Calculated properties

| compound | space group | case | theory | remark | result | measured |
|---|---|---|---|---|---|---|
| Sr3V2O8 | R-3m | - | r²SCAN+D3(BJ)-ATM | - | volume per atom 13.9 Å³/atom | volume 14.10 Å³/atom (diffraction) |
| Ga4N3Sb | P3m1 | on the lattice of Ga4N3As | LDA | - | calculated electronic band gap 0.00 eV | - |
| CuBS2 | I-42d | - | SCAN | - | calculated min. direct gap 1.978 eV | band gap 3.61 eV (powder, UV-Vis diffuse reflectance) |
| Ba2Ag5YSe5S | Cm | - | r2SCAN | - | static dielectric constant ε0 15.0 | - |
| Co3AgC | Pm-3m | - | r2SCAN | doubtful | enthalpy of formation 0.22 eV per atom | - |
| Ca6Ni3Pd2Rh | Immm | - | HSE06 | - | enthalpy of formation -0.26 eV per atom | - |
| Hf2PtSe3STe2 | Cm | +2% (001) biaxial strain | SevenNet-l3i5+D3(BJ) (machine-learned potential) | - | lowest zone-center optical phonon frequency (negative if imaginary) 37.86 cm-1 | - |
| Fe3CoPd2 | P4/mmm | same cell size and shape as Fe3CoNi2 | MACE-MPA-0 (machine-learned potential) | without LO-TO splitting | highest phonon wavenumber at q = 0 (without LO–TO splitting) 280 cm-1 | - |
| ZrSnC2 | P3m1 | - | PBEsol | - | lowest zone-center optical phonon frequency (negative if imaginary) 107.8 cm-1; orientationally averaged electronic relative permittivity εr,∞ 12.33; zero-frequency electronic refractive index (directional average) 3.511 | - |
| Ti2MoAlN2 | Imm2 | at 8 GPa | HSE06 | - | calculated electronic band gap 0.00 eV | - |
| BaNiPF | P4/nmm | +1.6% (001) biaxial strain | r²SCAN+SOC | - | near-Fermi-level density of states (DOS, window half-width ≈ 0.2 eV) 0.371 states/eV per atom; energy difference ΔE with respect to the unstrained lattice 2.521 meV atom⁻¹; average in-plane stress (σxx + σyy)/2 (tensile > 0) 1.545 GPa | - |
| Ti3Cu4 | I4/mmm | - | AM05 | doubtful: the run may have ended in a false, metastable or unconverged electronic or spin state | near-Fermi-level density of states (DOS, window half-width ≈ 0.2 eV) 0.601 states/eV per atom; maximum spin magnetic moment on a single atom 0.000 Bohr magnetons | ordered moment 0.17 μB (single crystal, for Ti, 5 K, single-crystal neutron diffraction) |
| Cd5STe4 | R3m | - | PBEsol | - | volume per atom 32.2 Å³/atom | - |
| Cu2Al2SeSTe2 | C2 | - | r²SCAN+D3(BJ)-ATM | - | calculated min. direct gap 1.195 eV | - |
| CdHgS2 | P3m1 | - | HSE12 | - | volume per atom 25.6 Å³/atom | - |
| YAl2S3 | P-3m1 | - | TM | - | enthalpy of formation -1.03 eV per atom | - |